{"compound": "hexagonal FeGe", "space_group": "P6/mmm", "method": "r2SCAN+rVV10", "density of states within about 0.2 eV of the Fermi energy [states/eV per atom]": 0.518, "spin polarization near the Fermi level [%]": -0.84, "largest local magnetic moment (spin contribution) [Bohr magnetons]": 2.376, "measured": "ordered moment 1.5 μB (B35-type hexagonal kagome (CoSn type), single crystal, for Fe, neutron scattering)"}
{"compound": "palladium nickel telluride PdNiTe4", "space_group": "P2/m, monoclinic", "system": "applied [001]–[010] shear of +2.25%", "method": "HSE06+D3(BJ)", "remark": "without LO-TO splitting", "maximum zone-center phonon frequency (no LO-TO splitting) [cm-1]": 241}
{"compound": "K4Pd2S5O", "space_group": "Cm", "method": "DD-RSH-CAM", "calculated bandgap [eV]": 1.57}
{"compound": "Zn3Cd3Se2Te4", "space_group": "P3m1, trigonal", "method": "HSE06", "volume per atom [Å3/atom]": 30.1}
{"compound": "α-calcium fluoride", "system": "[110] axis strained uniaxially by -0.75%", "method": "PBEsol", "strain energy [meV atom⁻¹]": 0.229, "σ (uniaxial, tension positive) [GPa]": -0.737}
{"compound": "zirconium vanadium nitride Zr3VN2", "space_group": "Amm2, orthorhombic", "method": "PET-MAD-S 1.6 (machine-learned potential)", "volume per atom [Å3/atom]": 14.6}
{"compound": "Bi2OTe2", "space_group": "C2/m, monoclinic", "method": "r2SCAN+rVV10", "calculated minimum vertical band gap [eV]": 0.599}
{"compound": "CuAgHgSnS4", "space_group": "I-4, tetragonal", "method": "PBEsol", "formation enthalpy [eV per atom]": -0.30}
{"compound": "magnesium lead sulfide MgPb4S5", "space_group": "R-3m, rhombohedral", "method": "HSE06", "calculated minimum vertical band gap [eV]": 1.069, "directionally averaged hole effective mass (harmonic mean) [m0]": 0.187}
{"compound": "titanium aluminide (TiAl)", "space_group": "Cm, monoclinic", "method": "PBEsol", "formation enthalpy [eV per atom]": -0.31, "measured": "TiAl (P4/mmm): formation enthalpy -75 kJ/mol, or -0.39 eV/atom"}
{"compound": "NiGeO3", "space_group": "R3c, rhombohedral", "system": "constrained to the NiSnO3 lattice", "method": "r²SCAN", "average nearest-neighbor distance ⟨dNN⟩ [Å]": 1.915, "⟨dNN⟩ (Ge site, 6-fold coordination) [Å]": 2.041}
{"compound": "strontium titanium antimonide SrTiSb", "space_group": "I4/mmm, tetragonal", "method": "HSE06", "bulk modulus [GPa]": 42}